First-principles data

## Ta4GeSi7 (Pmm2, orthorhombic), lattice parameters set to W4GeSi7 values
r²SCAN results
theoretical band gap E_g: 0.00 eV

## CuAl5 (P-1, triclinic), lattice parameters set to AgAl5 values
HSE06 results
theoretical band gap E_g: 0.00 eV

## BaSrBr2I2 (Imma, orthorhombic)
HSE06 results
theoretical band gap E_g: 4.69 eV

## anatase TiO2 (I41/amd), -1.6% biaxial strain in the (001) plane
LDA results
theoretical band gap E_g: 2.20 eV
lab value: unstrained TiO2 (anatase, I41/amd): band gap = 3.2 eV (bulk value)

## MnSn2 (Pnnm)
r²SCAN results
remark: not the ground state
theoretical band gap E_g: 0.00 eV

## InGaS2 (Pmn2_1, orthorhombic), uniaxial [010] strain of -2.4%
HSE06 results
theoretical band gap E_g: 2.85 eV

## 10H-silicon carbide (P3m1, trigonal), (10-10)-plane biaxial strain: +1%
HSE06 results
theoretical band gap E_g: 2.76 eV
lab value: unstrained SiC (α (mainly 6H), P63mc): band gap = 2.86 eV (298 K)

## CuIrGeS4 (Imma)
HSE06 results
theoretical band gap E_g: 1.36 eV

## SrLaPt2Ge6 (Amm2, orthorhombic)
HISS results
theoretical band gap E_g: 0.00 eV

## WV3N4 (Pmm2)
LDA+SOC results
theoretical band gap E_g: 0.00 eV

## La4Se3SF4 (Fmm2, orthorhombic)
r2SCAN+D3(BJ) results
theoretical band gap E_g: 1.80 eV
lab value: LaFS0.25Se0.75 (alloy, P4/nmm): band gap = 2.28 eV (diffuse reflectance)

## CdHg2Zn3S6 (Pmm2)
HSE06 results
theoretical band gap E_g: 1.85 eV